Simulation summary

According to HSE, ordered InP0.5Sb0.5 in Pmc21 has a volume of 30.0 Å³/atom.
According to r²SCAN+D3(BJ), Ca2H3Cl in P-3m1 has a volume of 13.7 Å³/atom.
According to HSE, Ag3PS4 in P-43m (+0.5% biaxial strain in the (111) plane) has a volume of 22.3 Å³/atom. Experimentally, unstrained Ag3PS4 (Pmn21) has a volume of 21.32 Å³/atom (diffraction).
At the MACE-MPA-0 (machine-learned potential) level, ordered Sn0.5Ge0.5S0.25Se0.75 in R3m shows a volume of 25.1 Å³/atom.